NaKRbP (P63mc) / r²SCAN / heat of formation: -0.38 eV atom⁻¹
AgMnO2 (P-1) / AM05 / computed E_gap: 0.23 eV [experimental value: AgMnO2 (C2/m): band gap = 1.43 eV (powder, indirect optical transition)]
Cu3Ag4Co (Pm) / r²SCAN / net magnetic moment μ: 0.00 μ_B/atom
NbGe2 (niobium digermanide) (I4/mmm), +1.5% biaxial strain in the (001) plane / LDA / electronic density of states near the Fermi level (within about 0.2 eV): 0.342 states/eV per atom / mean Fermi speed: 6.545 10⁵ m/s
W3TiC2N2 (P3m1) / PBEsol+DMFT / highest long-lived on-site d-electron moment in the paramagnetic (PM) phase: 0.177 μB / largest instantaneous d-electron local moment: 1.519 μB / quasiparticle mass renormalization: 1.125
Ni9Co2Mn (I4/mmm), I4/mmm order with 67% unlike pairs / MEAM (force field) / bulk elastic modulus: 189 GPa
TaZrN2 (Pmma) / r²SCAN / heat of formation: -1.51 eV atom⁻¹
Mo2WS2Te4 (P3m1), -1% uniaxial strain along [11-20] / r²SCAN+D3(BJ) / atomic volume: 23.1 Å3/atom
GaAl4P3As2 (Cm) / HSE / computed E_gap: 1.92 eV
3R-copper(I) aluminate, -2% uniaxial strain along [0001] / r²SCAN0 / computed E_gap: 4.70 eV
CGe13Si2 (P3m1), -1% biaxial strain in the (0001) plane / PET-MAD-S 1.6 (machine-learned potential) / strain energy per atom: 2.320 meV atom⁻¹ / ⟨σ∥⟩ (tension positive): -1.794 GPa
PtCu (P213) / GGA-PBEsol / atomic volume: 13.6 Å3/atom
V2U (P6/mmm) / HSE / atomic volume: 16.3 Å3/atom
MoW2Ta3 (Cmmm), +0.5% biaxial strain in the (100) plane / PET-MAD-S 1.6 (machine-learned potential) / atomic volume: 16.9 Å3/atom
Sr3BaS4 (P4/mmm) / SevenNet-l3i5 (machine-learned potential) / min. optical phonon freq. at Γ (imag. as negative): 48.59 cm^-1
SrSiO3 (strontium metasilicate) (Pm-3m), -1.5% biaxial strain in the (001) plane / PET-OMAD-S (machine-learned potential) / atomic volume: 9.6 Å3/atom [experimental value: unstrained SrSiO3 (C2/c): volume = 14.87 Å³/atom (293 K, diffraction)]